Simulation summary

ZrSn3S8 (space group C2/m, monoclinic), +1% strain along the [010] axis, no transverse cell relaxation by PBE0@PBE (remark: doubtful: the k-points may have missed a band edge, or a crossing of bands) => calculated band gap 1.6 eV
BaSrZrPbO6 (space group Pmmm, orthorhombic) by SCAN => calculated band gap 1.7 eV
CsCl-type TiCu, CsCl-type before relaxation by revPBE => calculated band gap 0.0 eV
monoclinic Sr2ZnWO6, +1.5% strain applied along the [010] axis by HSE06@PBE => calculated band gap 5.0 eV
A15 Mo3Al, biaxially strained by +2.4% in the (001) plane by PBE => calculated band gap 0.0 eV; vs experiment: unstrained Mo3Al (A15, Pm-3n): band gap 0 eV (a metal, no gap)
GeTiO4 (space group Cmmm, orthorhombic) by GW (G0W0@PBEsol) => calculated band gap 2.8 eV
SrSnO3 (space group Imma, orthorhombic), biaxially strained by -1.5% in the (001) plane by WC => calculated band gap 2.0 eV; vs experiment: unstrained SrSnO3 (Pnma): band gap 3.93 eV
ordered W0.5Mo0.5S2 (space group P-6m2, hexagonal), biaxially strained by +0.5% in the (0001) plane by PBE+D3(BJ) => calculated band gap 0.8 eV; vs experiment: unstrained W0.5Mo0.5S2 (alloy, P63/mmc): band gap 1.4 eV (photoluminescence at ambient conditions)